optB88-vdW gives Sb substituting for Ge (site 2 of 2) in SnPbGe2Se4 (Pm) (under +2.25% of biaxial strain in the (001) plane (on the ordered crystal's own axes), 1 in 8) a computed widest DOS gap near the Fermi level EF of 0.585 eV and a computed E_LUMO − E_HOMO of 0.000 eV.
SCAN gives a nitrogen dopant on an oxygen site (1-fold site) in tetragonal lead titanate (P4mm, No. 99) (doped with 16.7% nitrogen) a maximum site-projected spin moment of 0.513 μB.
When BN (P-6m2) is measured, the optical gap is 5.83 eV (film, 1 layer, UV-vis absorption). r2SCAN+rVV10 gives a sheet of boron nitride (P-6m2, No. 187) (4L) a computed VBM–CBM gap of 4.91 eV.
DFT (r2SCAN) predicts that a (010)-oriented surface of N3NbTiZr (Imm2, No. 44) (slab thickness = 6.6 Å) has a density of states within about 0.2 eV of the Fermi energy of 0.364 states/eV per atom.
DFT (LDA) predicts that a (110)-oriented surface of silver (Fm-3m, No. 225) (slab thickness = 17.6 Å) has a density of states within about 0.2 eV of the Fermi energy of 0.282 states/eV per atom.
DFT-PBEsol gives the (001) surface of Ta3N5 (Cmcm) (5.1 Å film) a mean nearest-neighbor separation of 1.928 Å, a vertical distance between the film's topmost and bottommost nuclei of 4.082 Å and a smallest interatomic separation of 1.872 Å.
DFT-PBEsol gives Sc2AlGaO6 (R3) a bulk modulus of 189 GPa.
DFT-PBEsol gives a (001)-oriented surface of wolframite indium tantalate (slab thickness = 10.3 Å) a valence band maximum below the vacuum level of 6.76 eV.
DFT (r2SCAN) predicts that a copper dopant on a lithium site in wurtzite lithium bromide (P6_3mc, No. 186) (1 in every 18 substituted) has a cell length a of 4.136 Å, a unit-cell parameter c of 6.664 Å, a doped-site bond distance d_avg, averaged over the 4 nearest neighbours of 2.467 Å and a volume change per atom of -0.520 %.
rev-vdW-DF2 gives a sheet of MoSeTe (P-3m1, No. 164) (2L) a conduction band minimum below the vacuum level of 4.64 eV.
DFT-PBEsol gives a sheet of PdTa2S3Se3 (remark: doubtful) an E_vac − EF of 5.48 eV.
DFT (r2SCAN) predicts that the (010) surface of CaC2-II (C2/c) (8.2 Å film) has a conduction band minimum below the vacuum level of 3.09 eV.
DFT-PBE predicts that ordered Zr0.5Ti0.5H (Pm, No. 6) has a cell length a of 5.722 Å, a unit-cell edge length b of 3.124 Å, a unit-cell parameter c of 7.819 Å, a ρ of 5.049 g cm⁻³, a mean nearest-neighbor separation of 1.924 Å and a β (conventional cell) of 95.14 deg.
DFT-PBEsol predicts that a (110) film of scandium monosulfide (approximately 11 Å thick, with La on the outermost Sc sites) has a mean nearest-neighbor separation of 2.557 Å, a thickness d from the bottommost to the topmost atom of 9.538 Å and a first-neighbor distance from a substitutional site to the film's host atoms of 2.578 Å.
PET-MAD-S 1.6 (machine-learned potential) gives potassium lead tribromide (Amm2, No. 38) a formation energy per atom of -1.54 eV per atom.
DFT (LDA) predicts that a neutral silicon vacancy in willemite-II silicon nitride (supercell of 28 atoms, under nitrogen-rich conditions) (remark: doubtful: it includes the strain energy of another functional's geometry) has a formation enthalpy of 7.77 eV.
DFT (r2SCAN) predicts that a neutral gallium vacancy (site 1 of 3) in Ga3O6Sc (Cm, No. 8) (30 atoms per supercell) has a total spin moment per cell of 3 μB and a maximum site-projected spin moment of 0.740 μB.
LAK gives ordered Mg0.625Hg0.375 (P6_3/mcm, No. 193) a density of states within about 0.4 eV of the Fermi energy of 0.275 states/eV per atom.
MACE-MPA-0+D3(BJ) (machine-learned potential) predicts that an indium dopant on a silicon site in ordered Si0.5Ge0.5 (R-3m, No. 166) (1 in every 14 substituted) has a substitutional energy of 0.94 eV.
DFT (LDA) gives a nitrogen dopant on a carbon site in zinc-blende tin carbide (doped with 25% nitrogen) a computed E_LUMO − E_HOMO of 0.000 eV.
rev-vdW-DF2 gives an arsenic dopant on a tin site (3-fold site) in CPtSiSn (R3m, No. 160) (doped with 25% arsenic) a cell length a of 3.247 Å, a unit-cell parameter c of 41.69 Å, a doped-site bond distance d_avg, averaged over the 3 nearest neighbours of 2.073 Å and a volume change per atom of -3.262 %.
DFT-PBE gives a (110) film of CoFe (approximately 10 Å thick, with Ti on the outermost Fe sites) a density of states within about 0.2 eV of the Fermi energy of 0.788 states/eV per atom, a spin polarization around the Fermi energy of -11.12 % and a maximum site-projected spin moment of 2.774 μB.
MACE-MPA-0 (machine-learned potential) predicts that Cu2Y3 (P6_3/m, No. 176) has a cell volume per atom of 24.2 Å^3/atom.
PET-MAD-S 1.6 (machine-learned potential) predicts that an aluminum dopant on a silicon site in tantalum disilicide (P3_212, No. 153) (1 in every 18 substituted) has a substitutional energy of 0.13 eV.